{"formula": "ReO3-type WO3", "xc": "DFT (LDA)", "remark": "without LO-TO splitting", "highest-frequency Γ mode without LO–TO splitting [cm⁻¹]": 605}
{"formula": "YTiO3", "sg": "R-3c", "experimental value": "YTiO3 (Pnma): ordered moment 0.77 μB (powder, for Ti, low temperature, neutron diffraction)", "xc": "DFT-PBEsol", "density of electronic states g(E) within roughly 0.2 eV on either side of the Fermi level [states/eV per atom]": 0.414, "spin polarization ratio near the Fermi energy [%]": 67.46, "largest local magnetic moment (spin contribution) [μ_B]": 0.733}
{"formula": "zinc-blende CdTe", "sg": "F-43m", "case": "on the lattice of HgTe", "experimental value": "unstrained CdTe (F-43m): Debye temperature 162 K; unstrained CdTe (zincblende, F-43m): longitudinal speed of sound 3.35 km/s, transverse speed of sound 1.7 km/s (300 K)", "xc": "MACE-MPA-0 (machine-learned potential)", "longitudinal sound speed in the polycrystalline material [km s⁻¹]": 2.992, "aggregate shear-wave velocity V_S [km s⁻¹]": 1.494, "Debye characteristic temperature from elastic data [K]": 149.7}
{"formula": "KMgP", "sg": "P4/nmm", "case": "(110) biaxial strain, ε = -4.5%", "xc": "GW (G₀W₀@PBE)", "calculated energy gap [eV]": 3.07}
{"formula": "SiCl3", "sg": "C2/m", "xc": "DFT (LDA)", "mean atomic volume [A^3/atom]": 25.7}
{"formula": "NbRh", "sg": "Pmma", "xc": "DFT-PBEsol", "density of electronic states g(E) within roughly 0.2 eV on either side of the Fermi level [states/eV per atom]": 1.011, "Fermi velocity averaged over the Fermi surface [10⁵ m/s]": 4.035}
{"formula": "Li4GeO4", "sg": "P-1", "case": "on the lattice of Li4SiO4", "xc": "PBE0@PBE", "calculated E_g^dir [eV]": 6.816}
{"formula": "CuAu-ordered Ga2PAs", "xc": "PET-OMAD-S (machine-learned potential)", "mean atomic volume [A^3/atom]": 21.4}
{"formula": "WMoO6", "case": "two-dimensional (2D) nanosheet, uniaxially strained by +1.5% along a shortest lattice vector, transverse dimensions unchanged", "xc": "hybrid DFT (HSE06)", "remark": "doubtful", "E_vac − E_VBM [eV]": 9.20}
{"formula": "anatase HfO2", "experimental value": "HfO2 (P21/c): shear modulus 109.2 GPa (powder, sonic resonance at room temperature); HfO2 (monoclinic, P21/c): Young's modulus 240 GPa (298 K)", "xc": "DFT-PBEsol", "arithmetic mean of the Voigt and Reuss shear moduli [GPa]": 47.81, "E_Hill [GPa]": 132.6, "second-order elastic constant C11 [GPa]": 376.0, "second-order elastic constant C12 [GPa]": 106.0, "second-order elastic constant C13 [GPa]": 147.0}
{"formula": "InGa2Sb3", "sg": "Imm2", "xc": "PET-MAD-S 1.6 (machine-learned potential)", "remark": "without LO-TO splitting", "highest-frequency Γ mode without LO–TO splitting [cm⁻¹]": 213}
{"formula": "Co3PtNiSi5", "sg": "P4mm", "xc": "DFT-PBE", "density of electronic states g(E) within roughly 0.2 eV on either side of the Fermi level [states/eV per atom]": 0.637, "spin polarization ratio near the Fermi energy [%]": -45.76, "largest local magnetic moment (spin contribution) [μ_B]": 0.629}
{"formula": "Mo2S3Se", "case": "two-dimensional (2D) nanosheet", "xc": "DFT-PBEsol", "remark": "doubtful", "electron affinity χ [eV]": 3.84}
{"formula": "SiGe", "sg": "P-6m2", "case": "-1% uniaxial strain along [11-20]", "xc": "Tersoff (force field)", "mean atomic volume [A^3/atom]": 21.2}
{"formula": "WC-type NbN", "sg": "P-6m2", "case": "(11-20) biaxial strain, ε = -0.75%", "xc": "DFT (r2SCAN)", "density of electronic states g(E) within roughly 0.2 eV on either side of the Fermi level [states/eV per atom]": 0.081}
{"formula": "pyrochlore Bi2Sn2O7", "sg": "Fd-3m", "xc": "DFT (r2SCAN)", "mean atomic volume [A^3/atom]": 13.7}
{"formula": "TiVO4", "sg": "I-4m2", "case": "(110) biaxial strain, ε = -1%", "xc": "DFT-PBEsol", "density of electronic states g(E) within roughly 0.2 eV on either side of the Fermi level [states/eV per atom]": 0.506, "spin polarization ratio near the Fermi energy [%]": 87.73, "largest local magnetic moment (spin contribution) [μ_B]": 0.702, "elastic strain energy [meV atom⁻¹]": 1.404, "average of the two in-plane principal stresses (tension taken as positive) [GPa]": -2.096}
{"formula": "La2ScNb", "sg": "Pmm2", "xc": "LAK", "density of electronic states g(E) within roughly 0.2 eV on either side of the Fermi level [states/eV per atom]": 1.166, "Fermi velocity averaged over the Fermi surface [10⁵ m/s]": 2.741}
{"formula": "YLuAl2O6", "sg": "I-42m", "case": "at 15 GPa", "xc": "DFT (r2SCAN)", "remark": "without LO-TO splitting", "highest-frequency Γ mode without LO–TO splitting [cm⁻¹]": 875}
{"formula": "Sn3Si4C5Ge2", "sg": "Cm", "case": "at 4.5 GPa", "xc": "DFT (r2SCAN)", "longest center-to-vertex distance in the Si coordination polyhedron [Å]": 1.971, "(V − V_0)/V_0 [%]": -3.736}
{"formula": "Na2Pt", "sg": "P6_3/mmc", "xc": "DFT (LDA)", "remark": "without LO-TO splitting", "highest-frequency Γ mode without LO–TO splitting [cm⁻¹]": 239}
{"formula": "CrB-type CuZr", "xc": "MEAM (force field)", "remark": "doubtful: it relaxed to a cell whose proportions differ from the given one's by over 8%", "mean atomic volume [A^3/atom]": 17.6}
{"formula": "PbGeSSe", "sg": "Pmc2_1", "case": "(010) biaxial strain, ε = -1%", "xc": "HSE06@PBE", "calculated E_g^dir [eV]": 1.390}
{"formula": "B1 KF", "experimental value": "volume 19.11 Å³/atom (diffraction)", "xc": "DFT (r2SCAN)", "mean atomic volume [A^3/atom]": 18.8}